Calculated properties

1. AgZrTeO6 (space group C2/c): r²SCAN conduction-band effective mass 2.40 m₀
2. Ti2WAl (space group P4/mmm): r²SCAN Ti–W nearest-neighbor distance 2.71 Å, Ti–Al nearest-neighbor distance 2.80 Å
3. LaGaGe2 (space group P4/mmm): r²SCAN L* 88, redness (a*) 1, CIELAB b* (+ yellow, − blue) 5, CIELAB chroma C* 5
4. argyrodite Ag8SiSe6 (space group Pmn21): r²SCAN conduction-band density-of-states effective mass 0.10 m₀, effective density of states in the conduction band at 300 K 8.5e+17 cm⁻³, energy separation between the two lowest conduction bands 1.38 eV, mh* 1.5 m₀, hole density-of-states effective mass 2.9 m₀, valence-band effective DOS at 300 K 1.2e+20 cm⁻³
5. FeRh6Cu (space group P4/mmm): r²SCAN Fe 3d projected DOS at the Fermi level (states/eV per Fe atom) 0.36, Rh 4d projected DOS at the Fermi level (states/eV per Rh atom) 1.10, Cu 3d projected DOS at the Fermi level (states/eV per Cu atom) 0.35
6. K3CoBr6 (space group P21/c): r²SCAN+U+rVV10 number of 3p electrons per potassium atom in filled states 6.0, centre of gravity of the occupied K 3p states with respect to the top of the valence band -11.84 eV, number of 3d electrons per cobalt atom in filled states 7.1, centre of gravity of the occupied Co 3d states with respect to the top of the valence band -4.52 eV, number of 4p electrons per bromine atom in filled states 5.6, centre of gravity of the occupied Br 4p states with respect to the top of the valence band -1.10 eV
7. NaBaAlS3 (space group Pnma): r²SCAN Al–S nearest-neighbor distance 2.20 Å, Na–S nearest-neighbor distance 2.75 Å, Ba–S nearest-neighbor distance 3.18 Å
8. clinopyroxene NaCrGe2O6: HSE06 computed minimum direct energy gap 4.66 eV
9. Co4ZnGa5 (space group P4/mmm): r²SCAN incompressibility 148 GPa
10. LiMgAuSn (space group F-43m): r²SCAN number of 5d electrons per gold atom in filled states 9.7, DOS-weighted average of E − EF over occupied Au 5d states -6.05 eV, number of 5s electrons per tin atom in filled states 1.6, DOS-weighted average of E − EF over occupied Sn 5s states -8.50 eV, number of 5p electrons per tin atom in filled states 3.9, DOS-weighted average of E − EF over occupied Sn 5p states -3.82 eV
11. SrCoSeO6 (space group C2): r²SCAN+U Se–O nearest-neighbor distance 1.79 Å, Co–O nearest-neighbor distance 1.82 Å, Sr–O nearest-neighbor distance 2.50 Å
12. MnPt6Zn (space group P4/mmm): r²SCAN ρ × λ (worst axis) 8.36 ×10⁻¹⁶ Ω m², transport spin polarisation 12 %
13. Sc2RuSi2 (space group C2/m): r²SCAN C44 71.9 GPa, C55 73.6 GPa, C66 94.5 GPa, C15 -8.8 GPa, C25 0.9 GPa, C35 20.4 GPa
14. Cs2ScGaTe4 (space group Fddd): r²SCAN+rVV10 average Bader charge of Cs 0.80 e, average Bader charge of Sc 1.62 e, average Bader charge of Ga 0.64 e, average Bader charge of Te -0.96 e
15. LaYMo2C3 (space group Cm): r²SCAN real permittivity ε′ at 633 nm 6.1, imaginary part of the dielectric constant at a wavelength of 633 nm 13
16. Co3TeO6 (space group R3): r²SCAN+U maximum spin moment within an atomic sphere 2.59 Bohr magnetons; vs experimental value: ordered moment 2.87 μB (for Co, 1.5 K, neutron powder diffraction)